First-principles data

Formula	Space group	Method	Pressure coefficient of the highest-frequency mode [cm-1/GPa]	Grüneisen constant of the highest-frequency vibration	γ_min for phonon modes with ω ≥ 50 cm-1	Elastic bulk modulus [GPa]	expt.
SnF₄	I4/mmm, tetragonal	r2SCAN+rVV10	1.6	0.11	-0.6	45	-
2H-SiC	P63mc	DFT-r2SCAN	4.2	1.13	-0.04	228	SiC (β (cubic), F-43m): bulk modulus = 224 GPa
FeB-type YNi	-	DFT-r2SCAN	2.1	0.91	0.6	81	-
Nd₂O₃	Ia3̄, cubic	DFT-r2SCAN	5.9	1.43	-1.3	133	Nd2O3 (P-3m1): bulk modulus = 142 GPa (XRD under pressure)